Mn2OSe (space group I-42d), on the lattice of Cd2OSe; DFT-LDA; net spin moment: 2.50 μB per atom
SnMoGe2 (space group Pmc21), on the lattice of SnPbGe2; r2SCAN meta-GGA; net spin moment: 0.50 μB per atom
inverse spinel triiron tetraoxide, at 5 GPa; r²SCAN+rVV10 (remark: doubtful: the run may have ended in a false, metastable or unconverged electronic or spin state); net spin moment: 2.00 μB per atom [experiment: Fe3O4 (magnetite, Fd-3m) at ambient pressure: saturation moment per atom = 0.586 μB (0 K)]
Ti2CrN (space group P-3m1), on the lattice of Hf2CrN; r2SCAN meta-GGA; net spin moment: 0.00 μB per atom
Co7In (space group Fm-3m); r²SCAN+rVV10; net spin moment: 1.50 μB per atom
Ni5Al (space group Cmmm), -3% uniaxial strain along [001]; GGA-PBEsol; net spin moment: 0.21 μB per atom
Ba3Mn2S6 (space group I4/mmm); GGA-PBEsol; net spin moment: 0.73 μB per atom
kesterite-type Cu2MnGeS4; r2SCAN meta-GGA; net spin moment: 0.00 μB per atom
MnFe2Ni (space group I4/mmm); PBEsol+SOC (remark: doubtful); net spin moment: 0.47 μB per atom
CoPdNi4 (space group P2/m); WC; net spin moment: 0.78 μB per atom
NiWO4 (nickel tungsten oxide) (space group P2/c), -1% biaxial strain in the (001) plane; GGA-PBEsol (remark: not the ground state); net spin moment: 0.33 μB per atom
CoPd2Ni (space group P4/mmm); GGA-PBEsol; net spin moment: 0.83 μB per atom
CdNiC2O6 (space group R-3), -2% biaxial strain in the (0001) plane; r2SCAN meta-GGA; net spin moment: 0.20 μB per atom
YRuO3 (space group Pnma), +2.4% biaxial strain in the (010) plane, other dimensions held; HSE06 hybrid DFT; net spin moment: 0.20 μB per atom
NiCu2In (space group P4/mmm), on the lattice of NiCu2Al; GGA-PBEsol; net spin moment: 0.00 μB per atom
BaNiBiO6 (space group P312), on the lattice of BaPtBiO6; WC; net spin moment: 0.11 μB per atom
FeVO4 (iron orthovanadate) (space group F222); r²SCAN-L; net spin moment: 0.00 μB per atom
GdYO2F2 (space group C2/m); GGA-PBEsol; net spin moment: 1.17 μB per atom
MnSn (space group P213), on the lattice of MnGe; MS1; net spin moment: 1.05 μB per atom
FeNi2Cu (space group P4/mmm), on the lattice of FePd2Cu; DFT-LDA; net spin moment: 0.98 μB per atom
PdCo8 (space group I4/mmm); optB88-vdW; net spin moment: 1.50 μB per atom
Co6ZnGaSn4 (space group P6/mmm); GGA-PBEsol; net spin moment: 0.28 μB per atom
Ba2MnZn2P2O2 (space group I4/mmm), on the lattice of Ba2MnZn2As2O2; optB88-vdW; net spin moment: 0.52 μB per atom
cubic BaFeO3 (space group Pm-3m), +2.4% biaxial strain in the (111) plane, other dimensions held; HSE06 hybrid DFT; net spin moment: 0.80 μB per atom [experiment: unstrained BaFeO3 (cubic perovskite, Pm-3m): saturation moment per atom = 0.7 μB (powder, in a saturating field, magnetisation)]
ZrCo5 (space group F-43m); GGA-PBEsol; net spin moment: 1.09 μB per atom
TiCrIr6 (space group P4/mmm); PBEsol+SOC; net spin moment: 0.08 μB per atom
Mn3Ir (space group Pm-3n); r2SCAN meta-GGA (remark: not the ground state); net spin moment: 3.02 μB per atom
MnAgGa (space group P63/mmc), on the lattice of MnCuGa; HSE06 hybrid DFT; net spin moment: 1.34 μB per atom
MnIrCoGe (space group F-43m), at 12 GPa; HISS; net spin moment: 1.29 μB per atom
SnVGe2 (space group Pmc21), on the lattice of SnSiGe2; PBEsol+SOC; net spin moment: 0.24 μB per atom
RuCuBi2O6 (space group R3), at 2 GPa; optPBE-vdW (remark: not the ground state); net spin moment: 0.28 μB per atom
MnNiO2 (space group Cmmm); GGA-PBEsol; net spin moment: 1.10 μB per atom